When cubic tantalum carbide (+1.5% axial strain in the [111] direction) is calculated with r2SCAN meta-GGA, the unit-cell parameter a is 4.473 Å, the theoretical density is 14.33 g/cc, the mean nearest-neighbour (NN) spacing is 2.236 Å, the smallest first-neighbour distance of carbon is 2.236 Å, the maximum first-shell C–neighbour separation r_max is 2.236 Å and the average strain perpendicular to the loading direction is -0.407 %. Experiment gives unstrained TaC (face-centred cubic, Fm-3m) a density of 14.3 g/cm³. Experiment gives unstrained TaC (fcc, Fm-3m) a = 4.465 Å. When cubic CsAu (cesium auride) (Fm-3m) is calculated with WC, the calculated bandgap is 2.25 eV. Experimentally, CsAu (Pm-3m) has an optical gap of 2.6 eV (optical absorption).